First-principles data

Calculations on SiGe (Amm2) with r²SCAN yield a cell volume per atom of 21.5 Å³ per atom.

Calculations on MoReO6 (P4/nmm) ((001) plane strained biaxially by -3%) with r²SCAN yield a direction-averaged in-plane stress σip (positive for tension) of -11.36 GPa.

Calculations on ZnAl2 (P-3m1) (-3% biaxial strain in the (0001) plane, other dimensions held) with PET-OMAD-S (machine-learned potential) (remark: without LO-TO splitting) yield a maximum zone-center phonon frequency (no LO-TO splitting) of 304 1/cm.

Calculations on a 2D sheet of Sn3NbS8 with r²SCAN yield a mean density of states in a window of roughly ±0.2 eV centred on EF of 0.355 states/eV per atom.

Calculations on Ti4GeCSn2 (Pm) with GGA-PBEsol yield a mean radius of the first coordination shell around the titanium site of 2.557 Å.

With r²SCAN, we obtain for zinc-blende GaN (F-43m) a mean high-frequency relative permittivity of 5.504, a direction-averaged n(0) of 2.346 and an optical birefringence (extraordinary minus ordinary) of 0.000. Measurements on it find an electronic permittivity of 5.3 (zincblende, 300 K) and a refractive index of 2.25 (zincblende, at 1550 nm).

Calculations on InSbSe3 (R3m) with MACE-MPA-0+D3(BJ) (machine-learned potential) (remark: without LO-TO splitting) yield a maximum zone-center phonon frequency (no LO-TO splitting) of 216 1/cm.

Calculations on Ta3Si (P42/n) with r²SCAN yield an a-axis length of 10.17 Å, a lattice parameter c of 5.191 Å, a D_calc of 14.12 g cm⁻³ and an average nearest-neighbour interatomic distance of 2.575 Å. Experiment gives it a = 10.193, c = 5.175 Å (PTi3 type) and a density of 14.11 g/cm³ (PTi3 type).

Calculations on Al4NiPtRu2 (P4/mmm) with revTPSS yield a mean density of states in a window of roughly ±0.2 eV centred on EF of 0.271 states/eV per atom.

With HSE06@PBE, we obtain for GeSi3 (Pmn21) (+3% biaxial strain parallel to (010), zero out-of-plane strain) a theoretical band gap Eg of 1.02 eV.

Calculations on Ga2O2Se (I4/mmm) with MACE-MPA-0 (machine-learned potential) yield a cell volume per atom of 13.9 Å³ per atom.

With GGA-PBE, we obtain for delta-WN (P-6m2) (remark: without LO-TO splitting) a maximum zone-center phonon frequency (no LO-TO splitting) of 458 1/cm.

Calculations on Cd6S2Se3Te (P3m1) with GGA-PBEsol yield a cell volume per atom of 28.0 Å³ per atom.

Calculations on AlGa2ScS6 (R3) with SevenNet-l3i5+D3(BJ) (machine-learned potential) yield an incompressibility of 93 GPa.

Calculations on alpha-quartz SiO2 ((0001) plane strained biaxially by -1.2%) with PW91 yield a cell volume per atom of 12.5 Å³ per atom. In experiments on unstrained SiO2 (P3221), the volume is 12.56 Å³/atom (298 K, diffraction).

With PBE+D3(BJ), we obtain for MoSSe (P-6m2) (+1% uniaxial deformation along [0001], cell otherwise fixed) an average nearest-neighbour interatomic distance of 2.465 Å, a distance from sulfur to the closest atom in its first coordination shell of 2.415 Å and a distance from sulfur to the furthest atom in its first coordination sphere of 2.415 Å.